Calculated properties

Compound  Space group  System  Theory  E_form [eV per atom]  measured
Li4(HF2)F3  P-6m2  -  PBE  -2.68  -
Au2RuTi2  I4/mmm  spin-restricted  r²SCAN  -0.52  -
BeCaO2  I-42d  -  r²SCAN  -2.91  -
gray Se  -  -  PBE  0.00  Se (P21/c): formation enthalpy 2.151 kJ/mol (0 K, evaluated calorimetry)
Cd2TlCsBr6  Fm-3m  -  HSEsol  -1.14  -
Ir2Be2Si  I4/mmm  -  r²SCAN  -0.55  -
Fe3O4  P21/m  -  r2SCAN+U  -1.61  Fe3O4 (magnetite, α, Fd-3m): formation enthalpy -1118.4 kJ/mol (298 K)
W2KrTe4  P-3m1  -  r2SCAN+rVV10  -0.07  -
ZnCdZr6  P4/mmm  -  PBEsol  -0.09  -
NaOH  Pnma  -  r2SCAN+rVV10  -1.45  NaOH (Cmcm): formation enthalpy -425.61 kJ/mol (298.15 K)
CsMn3ZnSb3  Pma2  -  r²SCAN  -0.34  -
PrBaAgSe3  Cmcm  -  PBE  -1.56  -
Lu2CsF7  Cmmm  -  PBE  -3.82  -
Fe3O5H2  P21/m  -  r2SCAN+U  -1.43  -
Cr4VGeB2  I4/mcm  -  r²SCAN  -0.24  -
Nb2MgB6  P6/mmm  -  r²SCAN  -0.60  -
Re2NaO6  Fm-3m  -  r²SCAN  -1.84  -
KCu2ClF5  Ima2  -  r2SCAN+rVV10  -1.95  -
La3Ag3Bi4  I-43d  -  r2SCAN+rVV10  -0.76  -
NiMn2Ca2Sb4  P4mm  -  PBE  -0.43  -
B2Se3Cl3  P6/m  -  r2SCAN+rVV10  -0.57  -
V2Cs3Br7  Cmmm  -  r²SCAN  -1.70  -
Gd(OH)3  Cmc21  -  r2SCAN+rVV10  -2.08  -
LaNaGe  Pnma  -  HSE06  -0.54  -